With PBE+D3(BJ), we obtain for hexagonal ReSSe (P-6m2) a V/N of 17.8 Å^3/atom.
With PBEsol, we obtain for monoclinic Na4CuO3 (Cc) a heat of formation of -1.08 eV/atom.
Calculations on ZnI2 (P42/nmc) with r²SCAN+D3(BJ) yield a CBM effective mass of 0.26 m_e.
With PET-OMAD-S (machine-learned potential), we obtain for Ga2NP (P3m1) (on the lattice of Al2NP) (remark: without LO-TO splitting) an ω_max(Γ) of 572 1/cm.
Calculations on CaZnSi2O6 clinopyroxene with LDA yield a static relative permittivity of 9.3.
Calculations on orthorhombic Re3B (Cmcm) (under 10 GPa) with r2SCAN yield a near-Fermi-level density of states (DOS, window half-width ≈ 0.2 eV) of 0.520 states/eV per atom.
With PBEsol, we obtain for Ge3C (P-6m2) (remark: doubtful) a near-Fermi-level density of states (DOS, window half-width ≈ 0.2 eV) of 0.258 states/eV per atom.
With SCAN, we obtain for rhombohedral ordered Mg0.5Zn0.5Se (R-3m) a V/N of 19.6 Å^3/atom.
Calculations on Zn2ZrGeO6 (R3) with SevenNet-l3i5 (machine-learned potential) yield an elastic stiffness constant C44 of 73.69 GPa.
With r2SCAN, we obtain for Bi6Fe2Ti3O18 (Cm) a magnetization M of 0.00 μB/atom.
With MACE-MPA-0 (machine-learned potential), we obtain for face-centered cubic platinum (under 6 GPa) a V/N of 15.4 Å^3/atom. In the lab, Pt (Fm-3m) at ambient pressure shows a volume of 15.08 Å³/atom (diffraction).
With PBEsol, we obtain for eta-AuSn4 (Ccce) a near-Fermi-level density of states (DOS, window half-width ≈ 0.2 eV) of 0.439 states/eV per atom.